{"formula": "Dy3Ga4", "sg": "Immm", "xc": "DFT (r2SCAN)", "B0 [GPa]": 77}
{"formula": "Ti5O2", "sg": "C2/c", "xc": "DFT (r2SCAN)", "rigidity modulus [GPa]": 89, "modulus of elasticity [GPa]": 228}
{"formula": "corundum-type Mg4Ta2O9", "xc": "hybrid DFT (HSE06)", "calculated minimum direct band gap [eV]": 5.98, "calculated Eg (with SOC) [eV]": 5.92}
{"formula": "Mg2In2Se5", "sg": "P-3m1", "case": "compare: mixture", "xc": "PBEsol against the same mixture relaxed again", "ΔE vs. competing-phase mixture (PBEsol) [meV atom⁻¹]": -2}
{"formula": "(100)-oriented LiAlSe2 surface", "sg": "Pna21", "xc": "DFT (r2SCAN)", "E_surf [J/m^2]": 0.53}
{"formula": "AgZn2O(BO3)", "sg": "P21/c", "case": "carriers: holes", "xc": "HSE06 with spin-orbit coupling where it matters, averaged at 300 K, over all directions", "average effective mass of holes with the HSE06 hybrid functional [m_0]": 2.79}
{"formula": "Sm2TlTe", "sg": "Fm-3m", "xc": "hybrid DFT (HSE06)", "ΔEf [eV per atom]": -0.76}
{"formula": "(131)-oriented BaSbO2Cl surface", "sg": "Cmcm", "xc": "DFT (r2SCAN)", "E_surf [J/m^2]": 0.46}
{"formula": "Tb2Ti2O5S2", "sg": "I4/mmm", "xc": "r²SCAN+rVV10", "B0 [GPa]": 151}
{"formula": "Y2Ru3Ge5", "sg": "Ibam", "xc": "DFT (r2SCAN)", "ΔEf [eV per atom]": -0.68}
{"formula": "Y3TaO7", "sg": "C2221", "xc": "an optimally tuned hybrid (PBE-based, with a spin-orbit correction)", "calculated difference between the minimum direct gap and the fundamental gap with the optimally tuned hybrid functional [eV]": 0.24}
{"formula": "TiSn4O10", "sg": "P-421m", "case": "carriers: holes", "xc": "HSE06 with spin-orbit coupling where it matters, averaged at 300 K, over all directions", "average effective mass of holes with the HSE06 hybrid functional [m_0]": 2.87}
{"formula": "Y2O2(O2)", "sg": "C2/m", "xc": "hybrid DFT (HSE06)", "ΔEf [eV per atom]": -3.08}
{"formula": "(100)-oriented Sc2InS4 surface", "sg": "Fd-3m", "xc": "DFT (r2SCAN)", "E_surf [J/m^2]": 0.41}
{"formula": "SrCdZn2S4", "sg": "I-42m", "xc": "Boltzmann equation in r²SCAN", "relative coherence contribution to the lattice thermal conductivity at 300 K (BTE, r2SCAN) [%]": 8.25, "ratio of maximum to minimum directional lattice thermal conductivity at 300 K from the Boltzmann transport equation with the r2SCAN functional": 1.63, "lattice thermal conductivity along the least conductive direction at 300 K (r2SCAN) [W/m·K]": 1.49, "r2SCAN Boltzmann-equation mean phonon linewidth relative to frequency at 300 K [%]": 2.92, "r2SCAN BTE lattice thermal conductivity at 300 K, averaged over x, y and z [W/m·K]": 2.11}
{"formula": "ordered Mg0.75Cd0.25Se", "sg": "P-43m", "xc": "DD-RSH-CAM with spin-orbit coupling", "calculated electronic band gap [eV]": 3.72}
{"formula": "FeSbO4", "sg": "I41md", "case": "temperature: 300", "xc": "r²SCAN+U", "four-phonon contribution to the total scattering rate of heat-carrying phonons at 300 K (BTE, r2SCAN+U) [%]": 2.9, "MFP above which phonons contribute half of κL at 300 K from the Boltzmann transport equation with r²SCAN+U [nm]": 74.0}
{"formula": "CePd5Ag2", "sg": "I4/mmm", "xc": "r²SCAN+rVV10", "calculated density [g/cm³]": 11.15, "E_compound − E_competing phases [meV atom⁻¹]": -5, "cohesive energy [eV per atom]": 4.58, "DOS at EF [per eV per atom]": 0.30}
{"formula": "BaCu2SiS4", "sg": "I222", "xc": "hybrid DFT (HSE06)", "calculated electronic band gap [eV]": 2.28}
{"formula": "CdGaSbS", "sg": "R3m", "case": "start: r²SCAN", "xc": "GW (G0W0@r²SCAN)", "calculated electronic band gap [eV]": 0.98}
{"formula": "SrZnOSe", "sg": "P63mc", "case": "temperature: 600, carriers: holes, doping: 19", "xc": "strained cells' stresses (r²SCAN+rVV10)", "AMSET input longitudinal modulus [GPa]": 108}
{"formula": "Ba2CaWO6", "sg": "I4/m", "xc": "r²SCAN+rVV10", "mean atomic volume [Å³ per atom]": 14.7, "experiment": "volume = 14.81 Å³/atom (diffraction)"}
{"formula": "HfTaFe4", "sg": "P-3m1", "case": "(11-20) surface", "xc": "r²SCAN+rVV10", "E_surf [J/m^2]": 3.09}
{"formula": "BiTaO4", "sg": "Pnna", "xc": "HSE06+D3", "ΔEf [eV per atom]": -2.27}